NbSbF10 (P-1): calculated and measured properties

Volume: calculated: r2SCAN+rVV10 14.18 Å³/atom | expt.: 15.69 Å³/atom (diffraction)